Pd4Cd3Al (I4/mmm); r²SCAN; formation energy from the elements -0.5 eV/atom
C$_{4}$H$_{11}$NO$_{2}$S (Pmn2$_{1}$), shear strain of +1.12% between the [100] and [001] directions; GW (G0W0@HSE06); theoretical E$_{g}$ 9.4 eV
TaPd$_{6}$Al (P4/mmm), under uniaxial strain of +2% in the [001] direction; r²SCAN; density of states within about 0.2 eV of the Fermi energy 0.134 states/eV per atom; elastic strain energy 3.473 meV per atom; uniaxial stress σ (positive in tension) 3.784 GPa
HgInPTe (R3m); r2SCAN+D3(BJ); density of states within about 0.2 eV of the Fermi energy 0.026 states/eV per atom
TiNbF6 (Fm-3m); r2SCAN+SOC (remark: doubtful); largest single-site spin moment (m$_{max}$) 1.111 μ_B; maximum absolute site-resolved orbital moment m$_{orb}$ 0.161 μ_B
C$_{9}$H$_{6}$AuClN$_{3}$PS$_{3}$ (P$\bar{1}$); HSE06+D3; lattice parameter a 8.158 Å; unit cell dimension b 8.754 Å; lattice parameter c 10.76 Å; mass per unit volume 2.458 g/cm^3; average distance from each atom to its closest neighbor 1.342 Å; shortest C–X distance (X in the first shell) 1.079 Å [expt.: a = 8.07, b = 8.608, c = 10.518 Å (single crystal, 100 K, single-crystal X-ray diffraction, on the paper's own axes)]
Al$_{5}$Te$_{6}$ (C2/m); PBEsol; mean atomic volume 25 Å³/atom
RuAg (Pm$\bar{3}$m); optB88-vdW; density of states within about 0.2 eV of the Fermi energy 1.688 states/eV per atom; average Fermi velocity 3.299 10⁵ m/s